Simulation summary

r²SCAN+rVV10 gives orthorhombic Ca2Pd2In (space group Immm) a computed bandgap energy of 0.0 eV.
DFT-HSE06 gives C2Si3Ge5 (space group R3m) a computed bandgap energy of 0.0 eV.
Experimentally, Ga0.25Al0.75N (alloy, wurtzite, P63mc) has a band gap of 5.25 eV (film, 300 K, deep-UV photoluminescence). GW (G₀W₀@r²SCAN) predicts that cubic ordered Ga0.25Al0.75N (space group P-43m) has a computed bandgap energy of 5.0 eV.
DFT-r2SCAN gives orthorhombic LuMoN3 (space group Cmcm) a computed bandgap energy of 0.9 eV.
DFT-HSE06 predicts that orthorhombic AgGa2Ge5 (space group Fmmm) (remark: doubtful: it relaxed to a cell whose proportions differ from the given one's by over 8%) has a computed bandgap energy of 0.0 eV.
DFT (LDA) gives Zr2NbIr (space group Ama2) a computed bandgap energy of 0.0 eV.
DFT-HSE06 predicts that Ba2ZrPbO6 (space group I4/m) has a computed bandgap energy of 3.7 eV.
DFT-HSE06 predicts that rhombohedral Ti3N2 (space group R-3c) has a computed bandgap energy of 0.0 eV.
mBJ gives rhombohedral Cs2B2ZrO6 (space group R-3m) a computed bandgap energy of 4.8 eV.
PBEsol+D3(BJ) predicts that orthorhombic ordered In0.25Al0.75P (space group Pmm2) has a computed bandgap energy of 1.3 eV.
DFT-HSE06 gives tetragonal ordered Cd0.6Hg0.4S (space group I-4m2) a computed bandgap energy of 1.4 eV.
WC gives hexagonal Au3Ag3Sn2 (space group P-6m2) a computed bandgap energy of 0.0 eV.
GW (G₀W₀@r²SCAN) gives monoclinic SrC2 (space group C2/m) a computed bandgap energy of 4.5 eV.
DFT-HSE06 predicts that PdIn2 (space group I4/mcm) has a computed bandgap energy of 0.0 eV.
DFT-r2SCAN gives BeAg2PbTe3Se (space group P1) a computed bandgap energy of 0.0 eV.
GLLB-SC gives cubic Au2S (space group Pn-3m) a computed bandgap energy of 3.4 eV.
DFT-HSE06 predicts that orthorhombic BaMg2Zn2 (space group Cmmm) has a computed bandgap energy of 0.0 eV.
DFT-HSE06 gives hexagonal BaAgCu (space group P-6m2) a computed bandgap energy of 0.0 eV.
Experimentally, LiInS2 (orthorhombic wurtzite-type (beta-NaFeO2 type), Pna21) has a band gap of 3.57 eV (single crystal, 300 K, optical absorption edge). CAM-B3LYP gives rhombohedral LiInS2 (space group R-3m) a computed bandgap energy of 5.5 eV.
DFT-r2SCAN predicts that SnSi3Ge4 (space group Pm) has a computed bandgap energy of 0.5 eV.
DFT-r2SCAN gives tetragonal Ru3Al5 (space group P4mm) a computed bandgap energy of 0.0 eV.
DFT-HSE06 gives tetragonal AlBAs2 (space group P-4m2) (+1% biaxial strain in the (001) plane, other dimensions held) a computed bandgap energy of 1.4 eV.
DFT-HSE06 gives ZrMnCoGe (space group F-43m) (-3% biaxial strain in the (001) plane) a computed bandgap energy of 1.0 eV.
DFT-HSE06 gives tetragonal VRuCo2 (space group P4/mmm) a computed bandgap energy of 0.0 eV.